How well do first-principles methods describe Na2PdC2 (P-3m1)?

Lattice constant a: calculated: PBEsol 4.459 Å; r2SCAN 4.432 Å; HSE06 4.481 Å; LDA 4.349 Å | experiment: 4.464 Å (powder diffraction)
Direct gap: calculated: HSE06@PBE 1.74 eV; HSE06 1.72 eV; GLLB-SC 2.47 eV; WC 0.87 eV; BLYP 1.03 eV; vdW-DF-cx 0.89 eV; PBE 0.91 eV; LDA 0.76 eV; PBEsol+SOC 0.77 eV; HSE12s 1.85 eV; PBEsol 0.80 eV; optB88-vdW 0.89 eV; revPBE 0.88 eV; r2SCAN 1.09 eV | experiment: 2.09 eV (smallest direct gap, powder, diffuse reflectance)
Highest zone-center phonon (calculated without LO-TO splitting): calculated: LDA 1878 cm⁻¹; PBEsol 1845 cm⁻¹; r2SCAN 1886 cm⁻¹ | experiment: 1862 cm⁻¹ (powder, Raman)